Within PBE, HfZrMnSi4 (Cmcm) is found to have a volume per atom of 16.0 A^3/atom.
Within PBE, GdB$_5$C (P4mm) is found to have a calculated E$_{gap}$ of 0.00 eV.
beta-Sn$_3$N$_4$ was studied in rSCAN, where its conduction-band effective mass equals 0.11 mₑ.
In3GaSe4 (P3m1) (+1% uniaxial strain along [0001], other dimensions held) was studied in r²SCAN+D3(BJ), where its reciprocal of the direction-averaged inverse hole effective mass equals 0.229 mₑ.
W$_2$SSe$_2$Te (P3m1) was studied in rev-vdW-DF2, where its calculated E$_{gap}$ equals 0.74 eV.
15R-SiC (R3m) (+1% biaxial strain parallel to (0001)) was studied in AM05, where its reciprocal of the direction-averaged inverse hole effective mass equals 0.614 mₑ. Experiment gives unstrained SiC (phase not stated) a hole mass of 1 m_e (mean value).
Al4Te2SeS (P3m1) was studied in PBE+D3(BJ), where its reciprocal of the direction-averaged inverse hole effective mass equals 0.386 mₑ.
Within r²SCAN, stannite-type Cu2CoSiS4 (biaxial ε_∥ = -0.8%, (001) plane) is found to have an a-axis lattice constant of 5.144 Å, a lattice parameter c of 10.53 Å, a theoretical density of 4.083 g/cm³, a mean NN distance of 2.199 Å, a minimum first-shell distance around S of 2.152 Å and a maximum first-shell S–neighbour separation r$_{max}$ of 2.291 Å. As measured, unstrained Cu2CoSiS4 (I-42m) has a = 5.264, c = 10.316 Å (X-ray powder diffraction). As measured, unstrained Cu2CoSiS4 (tetragonal, I-42m) has a density of 3.96 g/cm³ (calculated from X-ray cell).
Within PBE, CsBiSeTe (Pmm2) is found to have a volume per atom of 51.6 A^3/atom.
CuZnF$_3$ (Cmcm) (external pressure of 16 GPa) was studied in PBE, where its a-axis lattice constant equals 3.054 Å, its lattice constant b equals 9.126 Å, its lattice parameter c equals 7.268 Å, its theoretical density equals 6.096 g/cm³, its mean NN distance equals 2.049 Å and its Cu-site bond length averaged over the 6 nearest neighbours equals 2.216 Å.
Y$_4$Sc$_3$AlN$_8$ (P2/m) was studied in r²SCAN (remark: doubtful: it includes the strain energy of another functional's geometry), where its enthalpy of formation equals -1.90 eV atom⁻¹.
Within r²SCAN, TaNb$_4$N$_5$ (P$\bar{6}$m2) (-1% uniaxial strain parallel to [11$\bar{2}$0]) is found to have an a-axis lattice constant of 2.950 Å, a lattice parameter c of 14.41 Å, a theoretical density of 9.580 g/cm³, a mean NN distance of 2.221 Å, a minimum first-shell distance around Ta of 2.218 Å and a maximum first-shell Ta–neighbour separation r$_{max}$ of 2.229 Å.
TiIr$_2$PtSi$_4$ (Pm) (-3% uniaxial strain parallel to [010]) was studied in WC, where its density of electronic states g(E) within roughly 0.2 eV on either side of the Fermi level equals 0.477 states/eV per atom.
Within r²SCAN, W$_3$Mo$_5$N$_8$ (P$\bar{3}$m1) (-3% biaxial strain parallel to (0001)) is found to have a volume per atom of 9.7 A^3/atom.
SnSi$_4$C$_5$ (R3m) was studied in PBEsol (remark: doubtful: it includes the strain energy of another functional's geometry), where its enthalpy of formation equals 0.13 eV atom⁻¹.
hcp K was studied in LDA (remark: doubtful: it includes the strain energy of another functional's geometry), where its ΔE vs. BCC equals 1.10 meV/atom.
MgLa2TiO6 (P21/c) (+1.5% shear strain between [010] and [100]) was studied in LDA, where its calculated E$_{gap}$ equals 3.37 eV.
Tl2Ga2SeTe3 (Fmm2) (-1.5% uniaxial strain along [100]) was studied in HSE06@PBE (remark: doubtful: the k-points may have missed a band edge, or a crossing of bands), where its calculated E$_{gap}$ equals 0.58 eV.
Within WC, Pb2SSe (Pmm2) (+1% uniaxial strain along [010], other dimensions held) (remark: doubtful) is found to have a calculated direct gap E$_g$,dir of 0.270 eV. In experiments on unstrained PbS0.5Se0.5 (alloy, Fm-3m), the band gap is 0.33 eV (300 K).
Within PBEsol, HfSiO4 (F-43m) is found to have a wavenumber of the lowest-lying optical phonon at the Brillouin zone centre (negative if imaginary) of 54.28 cm-1, a mean electronic dielectric constant ε$_∞$ of 2.243, an orientationally averaged refractive index in the long-wavelength limit of 1.498 and a double refraction (n$_e$ − n$_o$) of 0.000. In the lab, HfSiO4 (phase not stated) shows an electronic permittivity of 3.8.
Ba2SnTiO6 (P4/mmm) (at 16 GPa) was studied in HSE06, where its calculated E$_{gap}$ equals 3.38 eV.
GeSi$_7$ (P$\bar{4}$m2) (-3% biaxial strain parallel to (001)) was studied in Tersoff (force field) (remark: without LO-TO splitting), where its maximum zone-center phonon frequency (no LO-TO splitting) equals 551 cm-1.
VPtSSe3 (P3m1) (-4.5% biaxial strain in the (0001) plane) was studied in PBE+D3(BJ), where its volume per atom equals 19.0 A^3/atom.
Within PBEsol, TiMoPt$_2$Ni$_2$ (C2/m) (+2% biaxial strain parallel to (001)) is found to have a density of electronic states g(E) within roughly 0.2 eV on either side of the Fermi level of 0.763 states/eV per atom.
RuPt (P4/mmm) was studied in r²SCAN+rVV10 (remark: without LO-TO splitting), where its maximum zone-center phonon frequency (no LO-TO splitting) equals 209 cm-1.
Within PET-OMat-S (machine-learned potential), In$_7$P$_6$As (Imm2) is found to have a volume per atom of 26.9 A^3/atom.
Within LDA, Pt$_2$GeSi (P2$_1$) (cell parameters taken from Ni$_2$GeSi) is found to have a mean NN distance of 2.332 Å and a Pt-site bond length averaged over the 13 nearest neighbours of 2.617 Å.
Within GFN1-xTB (tight binding), In4AlP5 (R3m) (-3% biaxial strain in the (0001) plane, other dimensions held) is found to have an energy relative to the unstrained structure of 24.32 meV/atom and an avg. in-plane stress (+ = tension) of -5.441 GPa.
Within PBEsol, a free-standing 2D crystal of Pd$_2$SeTe (cell parameters taken from Ni$_2$SeTe) (remark: doubtful) is found to have a WF of 5.04 eV.
hcp Ru (-1% biaxial strain parallel to (0001)) was studied in optB88-vdW, where its density of electronic states g(E) within roughly 0.2 eV on either side of the Fermi level equals 0.815 states/eV per atom, its ⟨v$_F$⟩ equals 6.853 10⁵ m/s and its avg. in-plane stress (+ = tension) equals -6.742 GPa.
Within PBEsol, MgZn$_4$S$_3$Se$_2$ (R3m) (-0.8% biaxial strain parallel to (0001)) is found to have an out-of-plane strain normal to (0001) of 0.540 %.
A free-standing 2D crystal of Bi$_3$AsSe$_6$ was studied in PBE0@PBE (remark: doubtful), where its ionisation energy equals 6.47 eV.